Calculated properties

intermetallic TaNi(001) slab (P4/nmm), film thickness 5.8 Å / EAM (force field) / surface energy σ 2.95 J m-2
Ti$_4$AlGeN$_2$(11$\bar{2}$0) slab (P$\bar{6}$m2), film thickness 7.4 Å / DFT-r2SCAN / average nearest-neighbor distance 2.176 Å / distance between the top and bottom atomic planes of the slab 6.179 Å / closest atom–atom distance 1.936 Å
WP2 (C2/m) / DFT-PBEsol / average volume per atom 14.4 Å³/atom [experimental value: volume = 14.60 Å³/atom (diffraction)]
CaCoSb$_2$ (calcium cobalt antimonide) (P4/nmm), (101) slab, film thickness 7.8 Å / DFT-r2SCAN / surface energy σ 0.56 J m-2
intermetallic Fe$_3$W (Pm$\bar{3}$m) / PBEsol+DMFT / maximum PM-phase persistent d-shell moment 0.511 μ_B / max. instantaneous d moment 1.833 μ_B / quasi-particle mass in units of the bare band mass 1.722
As$_4$S$_3$Te$_3$ (Cm), sheet, number of layers: 2 / r²SCAN+D3(BJ) / computed VBM–CBM gap 0.20 eV
Au3Cu (Pm-3m), Pb substituting for Au, 1 in 24 / OFR2 / near-Fermi-level density of states (DOS, window half-width ≈ 0.4 eV) 0.315 states/eV per atom
stannite Cu$_2$ZnGeSe$_4$ (I$\bar{4}$2m), substitutional Sn on the Zn site, 1 of 4 replaced / DFT-HSE06 / computed occupied-unoccupied gap 0.000 eV
RbMnP (rubidium manganese phosphide) (P4/nmm), (101) slab, film thickness 14.5 Å / HSE12s / computed VBM–CBM gap 0.00 eV
PtTe$_2$ (platinum telluride) (P$\bar{3}$m1), substitutional Ca on the Pt site, 1 of 18 replaced / DFT-r2SCAN / near-Fermi-level density of states (DOS, window half-width ≈ 0.4 eV) 0.320 states/eV per atom
Ti$_2$Pd$_9$Ge (titanium palladium germanide) (P4/mmm), substitutional Zn on the Pd site (site 3 of 4), 1 of 36 replaced / DFT-r2SCAN / near-Fermi-level density of states (DOS, window half-width ≈ 0.4 eV) 0.458 states/eV per atom
Cu3Ti-type Cu$_3$Sn / DFT-PBEsol / near-Fermi-level density of states (DOS, window half-width ≈ 0.2 eV) 0.266 states/eV per atom
Ga$_8$N (gallium nitride) (I4/mmm) / DFT-PBEsol / E$_{form}$ 0.13 eV atom⁻¹
intermetallic Sc$_2$MnCo$_3$ (P$\bar{3}$m1) / DFT-PBEsol / average volume per atom 13.3 Å³/atom
Rb$_4$Hg$_2$O (rubidium mercury oxide) (C2/m), (010) slab, film thickness 8.5 Å / DFT-PBEsol (remark: doubtful: the cells may differ in a second way, such as a distortion that only some of them made, so their differences needn't come from the stated change) / surface energy σ 0.16 J m-2
UCu$_2$Ge$_2$ (uranium copper germanide) (I4/mmm) / DFT-PBEsol / net spin moment 0.50 μ_B/atom [experimental value: saturation moment per atom = 0.176 μB]
BeZn$_3$O$_4$ (beryllium zinc oxide) (Pmn2$_1$), substitutional Ag on the Zn site (site 1 of 2), 1 of 12 replaced / DFT-r2SCAN / ΔE$_{sub}$ 3.98 eV
La$_2$AsSb(11$\bar{2}$0) slab (P6$_3$/mmc), film thickness 11.0 Å / DFT-PBEsol / near-Fermi-level density of states (DOS, window half-width ≈ 0.2 eV) 0.360 states/eV per atom
intermetallic IrRhNi$_2$Al$_4$, (11-20) film, approx. thickness: 8 Å, orientation: {110} (parent cubic basis), substitution: Co for outermost Al / DFT-r2SCAN / net spin moment 0.59 μ_B/atom
Tl$_2$HfSe$_3$ (thallium hafnium selenide) (P2$_1$/m), (010) slab, film thickness 4.0 Å / DFT-HSE06 / electron affinity (EA) 3.16 eV
intermetallic CrIr$_3$(0001) slab (P6$_3$/mmc), film thickness 4.3 Å / DFT-r2SCAN / surface energy σ 2.45 J m-2
intermetallic YScAu$_2$Ga$_2$(11$\bar{2}$0) slab (P$\bar{3}$m1), film thickness 8.8 Å / DFT-HSE06 / near-Fermi-level density of states (DOS, window half-width ≈ 0.2 eV) 0.361 states/eV per atom
MgCdZn$_6$O$_8$ (magnesium cadmium zinc oxide) (Pm), substitutional P on the O site (site 5 of 8), 1 of 16 replaced / DFT-HSE06 / computed maximum gap around the Fermi energy 0.940 eV / computed occupied-unoccupied gap 0.000 eV
CaRu$_6$P$_4$ (calcium ruthenium phosphide) (P$\bar{6}$m2), substitutional S on the P site (9-fold site), 1 of 12 replaced / DFT-HSE06 / near-Fermi-level density of states (DOS, window half-width ≈ 0.4 eV) 0.326 states/eV per atom